Calculated properties

At the GGA-PBEsol level, tetragonal TaZrWMo (P4mm) (remark: without LO-TO splitting) shows a highest Γ-point phonon frequency of 228 cm^-1.
At the rigid-ion Morse (force field) level, scheelite-type ZrSiO$_4$ (remark: without LO-TO splitting) shows a highest Γ-point phonon frequency of 919 cm^-1. Experiment gives ZrSiO4 (I41/a) a highest zone-centre phonon of 887 cm⁻¹ (298 K, Raman).
At the r²SCAN level, L12 Fe$_3$Pt (Pm$\bar{3}$m) (remark: without LO-TO splitting) shows a highest Γ-point phonon frequency of 276 cm^-1.
According to r²SCAN, tetragonal AgGaSnS$_4$ (I$\bar{4}$) (remark: without LO-TO splitting) has a highest Γ-point phonon frequency of 354 cm^-1.
At the HISS level, hexagonal CuYIn (P6$_3$/mmc) (remark: without LO-TO splitting) shows a highest Γ-point phonon frequency of 187 cm^-1.
According to GGA-PBEsol, hexagonal MoP (P$\bar{6}$m2) (remark: without LO-TO splitting) has a highest Γ-point phonon frequency of 411 cm^-1. In experiments on it, the highest zone-centre phonon is 409 cm⁻¹ (single crystal, Raman at room temperature).
At the GGA-PBEsol level, tetragonal SrAuIn$_2$Ge (I4mm) (remark: without LO-TO splitting) shows a highest Γ-point phonon frequency of 205 cm^-1.
At the r²SCAN level, Mg2As2S4BrCl (Cm) (remark: without LO-TO splitting) shows a highest Γ-point phonon frequency of 386 cm^-1.
At the GGA-PBEsol level, tetragonal ordered Mg$_{0.5}$Zn$_{0.5}$Se (I$\bar{4}$2d) (remark: without LO-TO splitting) shows a highest Γ-point phonon frequency of 290 cm^-1.
According to EAM (force field), cubic TaCu$_2$Al (Fm$\bar{3}$m) (remark: without LO-TO splitting) has a highest Γ-point phonon frequency of 245 cm^-1.
At the MACE-MPA-0+D3(BJ) (machine-learned potential) level, Cu2Ga2SeSTe2 (C2) (remark: without LO-TO splitting) shows a highest Γ-point phonon frequency of 295 cm^-1.
At the GGA-PBEsol level, monoclinic MgV$_2$O$_6$ (C2/m) (biaxial ε$_∥$ = -0.8%, (010) plane) (remark: without LO-TO splitting) shows a highest Γ-point phonon frequency of 1003 cm^-1. Experimentally, unstrained MgV2O6 (monoclinic brannerite-type, C2/m) has a highest zone-centre phonon of 922 cm⁻¹ (powder, 300 K, Raman).
At the PET-MAD-S 1.6+D3(BJ) (machine-learned potential) level, triclinic HgGaBr$_4$ (P$\bar{1}$) (external pressure of 1.5 GPa) (remark: without LO-TO splitting) shows a highest Γ-point phonon frequency of 295 cm^-1.
According to BEEF-vdW, CaAu2AgZn2 (P-3m1) (remark: without LO-TO splitting) has a highest Γ-point phonon frequency of 178 cm^-1.
According to GGA-PBEsol, rhombohedral Cd$_4$BeTe$_5$ (R3m) (remark: without LO-TO splitting) has a highest Γ-point phonon frequency of 461 cm^-1.
According to GGA-PBEsol, trigonal Cs$_3$As$_2$Cl$_9$ (P$\bar{3}$m1) (remark: without LO-TO splitting) has a highest Γ-point phonon frequency of 319 cm^-1.
According to SevenNet-l3i5 (machine-learned potential), rhombohedral BaIrF$_6$ (R$\bar{3}$m) (+1.5% (11$\bar{2}$0) biaxial strain, out-of-plane dimension fixed) (remark: without LO-TO splitting) has a highest Γ-point phonon frequency of 568 cm^-1.
At the GAM level, GaVO4 (I-4) (at 4 GPa) (remark: without LO-TO splitting) shows a highest Γ-point phonon frequency of 869 cm^-1.
At the MACE-MPA-0 (machine-learned potential) level, hexagonal TaSnSe$_2$ (P$\bar{6}$m2) (uniaxial [1$\bar{1}$00] strain of -0.75%) (remark: without LO-TO splitting) shows a highest Γ-point phonon frequency of 253 cm^-1.
At the SevenNet-0 (machine-learned potential) level, moncheite (PtTe$_2$) (-2.4% (0001) biaxial strain, out-of-plane dimension fixed) (remark: without LO-TO splitting) shows a highest Γ-point phonon frequency of 116 cm^-1.
At the PET-MAD-S 1.6+D3(BJ) (machine-learned potential) level, rhombohedral SnHfO$_3$ (R3m) (remark: without LO-TO splitting) shows a highest Γ-point phonon frequency of 596 cm^-1.
According to r²SCAN, rhombohedral PdNi$_2$Sn$_4$ (R$\bar{3}$m) (external pressure of 4 GPa) (remark: without LO-TO splitting) has a highest Γ-point phonon frequency of 230 cm^-1.
At the PET-OMat-S (machine-learned potential) level, Ti3ReAu2 (P4/mmm) (remark: without LO-TO splitting) shows a highest Γ-point phonon frequency of 298 cm^-1.
At the SevenNet-l3i5 (machine-learned potential) level, orthorhombic VSe$_2$ (Pnma) (constrained to the HfSe$_2$ lattice) (remark: without LO-TO splitting) shows a highest Γ-point phonon frequency of 266 cm^-1.